| crystal | symmetry | measured | method | remark | result |
|---|---|---|---|---|---|
| pyrochlore terbium titanate | - | - | r2SCAN | 4f levels left out | calculated least direct gap 3.29 eV |
| tetragonal BaAl<sub>4</sub>Sb<sub>2</sub>O<sub>12</sub> | I4/m | - | HSE06 | - | calculated least direct gap 5.57 eV; calculated band gap with spin-orbit coupling 5.57 eV; density 5.29 g/cm³; energy above competing phases -11 meV/atom |
| monoclinic LaBi<sub>5</sub>O<sub>9</sub> | Cm | - | HSE06 | - | calculated least direct gap 2.13 eV; calculated band gap with spin-orbit coupling 2.06 eV |
| monoclinic PbBiVO<sub>5</sub> | C2/m | - | HSE06 | - | calculated least direct gap 3.92 eV; calculated band gap with spin-orbit coupling 3.48 eV |
| orthorhombic mercury(II) sulfate | Pmn2<sub>1</sub> | band gap 4.13 eV (298 K, UV-Vis-NIR transmittance) | HSE06 | - | calculated least direct gap 3.72 eV; calculated band gap with spin-orbit coupling 3.13 eV |
| trigonal Sr<sub>2</sub>CaF<sub>6</sub> | P-3m1 | - | HSE06 | - | calculated least direct gap 9.18 eV |
| walstromite (BaCa<sub>2</sub>Si<sub>3</sub>O<sub>9</sub>) | - | - | HSE06 | - | calculated least direct gap 6.51 eV |
| monoclinic HgCd<sub>2</sub>Te<sub>3</sub> | Cc | - | HSE06+D3 | - | calculated least direct gap 1.13 eV; calculated band gap with spin-orbit coupling 0.82 eV; density 6.68 g/cm³; energy above competing phases 4 meV/atom |